Computed values

zinc-blende GaP, Al atom occupying a Ga lattice site, 1 in 16 by HSE06@PBE (remark: doubtful: the k-points may have missed a band edge, or a crossing of bands) => calculated largest spacing between adjacent energy levels near the Fermi level 2.285 eV, calculated HOMO-LUMO energy gap ΔE_HL 2.285 eV; vs measured: undoped GaP (sphalerite, F-43m): band gap 2.24 eV (298 K)
BaAgAs [P63/mmc] by HSEsol => calculated largest spacing between adjacent energy levels near the Fermi level 0.561 eV, calculated HOMO-LUMO energy gap ΔE_HL 0.561 eV
ferroelectric NbLiO3 [No. 161], neutral vacancy on the Nb sublattice, 40-atom cell by HSE06 => calculated largest spacing between adjacent energy levels near the Fermi level 1.344 eV, calculated HOMO-LUMO energy gap ΔE_HL 0.177 eV, cell spin magnetic moment 5 μ_B, maximum site-projected spin moment 0.901 μ_B; vs measured: undoped NbLiO3 (R3c): band gap 3.95 eV (optical absorption)
triclinic HfCl4 [No. 2], S atom occupying a Cl lattice site (2-fold site), 1 in 24 by HSE06@PBE => calculated largest spacing between adjacent energy levels near the Fermi level 2.782 eV, calculated HOMO-LUMO energy gap ΔE_HL 2.061 eV, cell spin magnetic moment 1 μ_B, maximum site-projected spin moment 0.415 μ_B
willemite-II Si3N4 [No. 220] by mBJ => calculated largest spacing between adjacent energy levels near the Fermi level 5.367 eV, calculated HOMO-LUMO energy gap ΔE_HL 5.367 eV; vs measured: Si3N4 (amorphous): band gap 5.0 eV (approximate value)
theta-Al2O3 by SCAN => calculated largest spacing between adjacent energy levels near the Fermi level 5.383 eV, calculated HOMO-LUMO energy gap ΔE_HL 5.383 eV; vs measured: band gap 7.4 eV (θ)
WMoSTe3 [P3m1], As substituting for Te (site 1 of 3), 1 in 12 by PBE => calculated largest spacing between adjacent energy levels near the Fermi level 0.237 eV, calculated HOMO-LUMO energy gap ΔE_HL 0.000 eV
rhombohedral Zr3Si3N8 [No. 146] by B3LYP => calculated largest spacing between adjacent energy levels near the Fermi level 4.060 eV, calculated HOMO-LUMO energy gap ΔE_HL 4.060 eV
Sn2GeSi3N8 [Imm2] by HSE06@PBE => calculated largest spacing between adjacent energy levels near the Fermi level 2.520 eV, calculated HOMO-LUMO energy gap ΔE_HL 2.520 eV
triclinic Zn5MgTe6 [No. 1], I atom occupying a Te lattice site (site 6 of 6), 1 in 12 by WC => calculated largest spacing between adjacent energy levels near the Fermi level 1.460 eV, calculated HOMO-LUMO energy gap ΔE_HL 0.000 eV
HfO2 [P42/nmc], under +0.5% of biaxial strain in the (001) plane by PBE => calculated largest spacing between adjacent energy levels near the Fermi level 4.745 eV, calculated HOMO-LUMO energy gap ΔE_HL 4.745 eV; vs measured: unstrained HfO2 (amorphous): band gap 5.7 eV (electron energy loss spectroscopy)
TiSi3C4 [R3m], neutral H interstitial, 32-atom cell by PBE0 => calculated largest spacing between adjacent energy levels near the Fermi level 1.325 eV, calculated HOMO-LUMO energy gap ΔE_HL 0.000 eV, cell spin magnetic moment 1 μ_B, maximum site-projected spin moment 0.225 μ_B
YAlO3 [R-3c] by PBE => calculated largest spacing between adjacent energy levels near the Fermi level 5.043 eV, calculated HOMO-LUMO energy gap ΔE_HL 5.043 eV
SrF2 [I4/mmm], Pb substituting for Sr, under -2.25% of biaxial strain in the (001) plane, 1 in 8 by PBE0@PBE => calculated largest spacing between adjacent energy levels near the Fermi level 8.072 eV, calculated HOMO-LUMO energy gap ΔE_HL 8.072 eV
orthorhombic ordered Mg0.875Zn0.125S [No. 65] by RPBE => calculated largest spacing between adjacent energy levels near the Fermi level 1.979 eV, calculated HOMO-LUMO energy gap ΔE_HL 1.979 eV
HfSn3O8 [Pmmm], neutral Sn vacancy (site 1 of 3), 24-atom cell by HSE06 (remark: doubtful) => calculated largest spacing between adjacent energy levels near the Fermi level 0.786 eV